GGA-PBEsol gives Zn3CdGa2N2O4 (P1, No. 1) an atomic volume of 12.3 A^3/atom.
GGA-PBEsol gives Tl3AsS3 (R3m, No. 160) (-0.8% biaxial strain in the (0001) plane) an atomic volume of 25.5 A^3/atom. Experimentally, unstrained Tl3AsS3 (R3m) has a volume of 26.41 Å³/atom (diffraction).
r²SCAN predicts that chalcopyrite CuGaSe2 (I-42d) (-0.8% biaxial strain in the (110) plane) has an atomic volume of 21.6 A^3/atom. When unstrained CuGaSe2 (I-42d) is measured, the volume is 21.76 Å³/atom (293 K, diffraction).
HSE06+D3 predicts that In2TeSe (P3m1, No. 156) has an atomic volume of 33.3 A^3/atom.
r²SCAN predicts that MgIn2SeSTe2 (P1) (P1 order with 50% unlike pairs) has an atomic volume of 31.7 A^3/atom.
MACE-MPA-0 (machine-learned potential) gives HgSc4P4Te (R3m, No. 160) an atomic volume of 20.6 A^3/atom.
r²SCAN gives MgVF6 (Fm-3m) an atomic volume of 13.8 A^3/atom.
GGA-PBEsol gives La2FeAlO6 (C2/m, No. 12) (+3% biaxial strain in the (001) plane) an atomic volume of 11.9 A^3/atom.
PET-MAD-S 1.6 (machine-learned potential) predicts that ScSnF5 (Immm, No. 71) has an atomic volume of 17.4 A^3/atom.
GGA-PBEsol gives In2Al4As5Sb (P3m1, No. 156) an atomic volume of 25.6 A^3/atom.
GGA-PBEsol gives Cu2HgSnSe2S2 (Fmm2, No. 42) (+1.6% biaxial strain in the (001) plane) an atomic volume of 22.8 A^3/atom.
r²SCAN gives MgCdZn4Se6 (P3m1, No. 156) an atomic volume of 24.3 A^3/atom.
WC gives HfPt2 (I4/mmm, No. 139) an atomic volume of 16.9 A^3/atom.
HSE predicts that CaCuSbTe3 (P21/m, No. 11) has an atomic volume of 29.5 A^3/atom.
r²SCAN+D4 predicts that Mg2AgF5 (Cmcm, No. 63) (-1% biaxial strain in the (001) plane) has an atomic volume of 12.1 A^3/atom.
r²SCAN+D3(BJ) predicts that GaSeBr7 (Pc, No. 7) (+1% uniaxial strain along [100]) has an atomic volume of 33.9 A^3/atom. Experimentally, unstrained GaSeBr7 (Pc) has a volume of 33.69 Å³/atom (208 K, diffraction).
GGA-PBEsol predicts that Rb2MoOCl5 (I4mm, No. 107) (+2% biaxial strain in the (110) plane) has an atomic volume of 27.1 A^3/atom.
r²SCAN predicts that CaLaPt2Ni6B2 (P6/mmm, No. 191) (+2% biaxial strain in the (0001) plane) has an atomic volume of 13.9 A^3/atom.
HSE predicts that NbAl6 (C2/m, No. 12) has an atomic volume of 16.5 A^3/atom.
HSE predicts that Pt2Ag3 (I4/mmm) has an atomic volume of 16.4 A^3/atom.
r²SCAN gives KCd2Hg2P3 (R-3m, No. 166) an atomic volume of 25.0 A^3/atom.
PBEsol+D3(BJ) gives AgAuS2 (C2/m) an atomic volume of 18.5 A^3/atom.
r²SCAN+rVV10 gives V2RhS4Se2 (P3m1) an atomic volume of 19.0 A^3/atom.
PET-OMAD-S (machine-learned potential) gives Mg4CuGa (I422, No. 97) an atomic volume of 18.7 A^3/atom.
GGA-PBEsol gives In4AsP3S8Se8 (C2) an atomic volume of 25.9 A^3/atom.
r²SCAN predicts that CaZrN2O8 (P-3, No. 147) has an atomic volume of 11.0 A^3/atom.
r²SCAN+D3(BJ) predicts that C3H3BrN2O3 (P21/m, No. 11) (at 4 GPa) has an atomic volume of 9.8 A^3/atom.
GGA-PBEsol predicts that ZrPdAl (Imma, No. 74) has an atomic volume of 16.7 A^3/atom.
PET-OMat-S (machine-learned potential) predicts that Ta3NbFe4Co4Ga4 (P-43m, No. 215) (at 4 GPa) has an atomic volume of 12.8 A^3/atom.
r²SCAN+SOC predicts that Hf3Nb4N7 (C2/m, No. 12) has an atomic volume of 11.2 A^3/atom.
DFT-LDA predicts that InCuSc2O4 (P-6m2, No. 187) has an atomic volume of 13.0 A^3/atom.
r²SCAN gives wolframite-type NiMoO4 (P2/c) an atomic volume of 10.5 A^3/atom.